When ScBiSbInO6 [R3] is calculated with HSE06, the computed minimum direct band gap is 4.345 eV.

We ran mBEEF on Sr2RuH6 [Fm-3m] and found that its computed minimum direct band gap is 2.972 eV.

When the strontium copper oxide SrCu2O2 [I41/amd] (uniaxial strain ∥ [110]: +0.8%) is calculated with optB86b-vdW, the computed minimum direct band gap is 1.878 eV. In experiments on SrCu2O2 (I41/amd), the band gap is 3.2 eV (p-type).

We ran evGW0@r²SCAN on CuCd2GaSe4 [I-42m] (on the lattice of CuHg2GaSe4) and found that its computed minimum direct band gap is 0.748 eV.

We ran B1WC on the scandium indium aluminum nitride Sc2InAlN4 [R3m] and found that its computed minimum direct band gap is 2.750 eV.

We ran HSE06 on strontium pyroniobate [C2/m] and found that its computed minimum direct band gap is 5.772 eV. When Sr2Nb2O7 (layered perovskite, Cmc21) is measured, the band gap is 3.9 eV.

We ran HSE06 on CsAuSe2O8 [P-1] and found that its computed minimum direct band gap is 3.787 eV.

We ran HISS on the barium yttrium fluoride BaYF5 [P4/mmm] (-2.25% (001) biaxial strain, out-of-plane dimension fixed) and found that its computed minimum direct band gap is 9.891 eV.

When 2H-tungsten(IV) selenide [P63/mmc] (biaxially strained by +3% in the (0001) plane) is calculated with GW (G0W0 from HSE06), the computed minimum direct band gap is 1.683 eV. Measurements on unstrained WSe2 (P63/mmc) find a smallest direct gap of 1.69 eV (0 K, reflectance of the A exciton).

When Cs2TeCl4I2 [I4/mmm] (pressurized to 3 GPa) is calculated with r2SCAN, the computed minimum direct band gap is 1.945 eV.

When ordered RuGe0.25Si0.75 [R3] (pressurized to 4 GPa) is calculated with TASK, the computed minimum direct band gap is 0.393 eV.

When InGa6As5Sb2 [Imm2] (biaxially strained by -2% in the (001) plane) is calculated with HSEsol, the computed minimum direct band gap is 0.618 eV, the E_strained − E_unstrained is 7.161 meV per atom and the half-trace of the in-plane stress tensor (compression negative) is -2.392 GPa.

When the barium titanium tin oxide Ba3TiSn2O9 [P-3m1] is calculated with HSE06, the computed minimum direct band gap is 4.591 eV.

We ran DD-RSH-CAM on NaO2Cl [C2/c] and found that its computed minimum direct band gap is 7.270 eV.

We ran LDA on ZrSnS2Se2 [P-3m1] (remark: doubtful: the gap is so narrow that the bands may be crossed or inverted) and found that its computed minimum direct band gap is 0.763 eV.

When Ba2Mg2As2O [I4/mmm] is calculated with SOGGA, the computed minimum direct band gap is 0.259 eV.